Computed values

| Formula | Space group | System | experiment | Theory | Remark | Result |
|---|---|---|---|---|---|---|
| La3TiBi5 | P63/mcm | - | a = 9.699, c = 6.464 Å (293 K, X-ray powder diffraction) | r2SCAN | - | a 9.802 Å; lattice parameter c 6.516 Å |
| MnCo2Ge | Fm-3m | Ti(Co) defect, 1/16 substitution | - | PBEsol | doubtful | a 5.680 Å; average distance from the impurity site to the 8 nearest atoms 2.515 Å; change in cell volume per atom 1.425 % |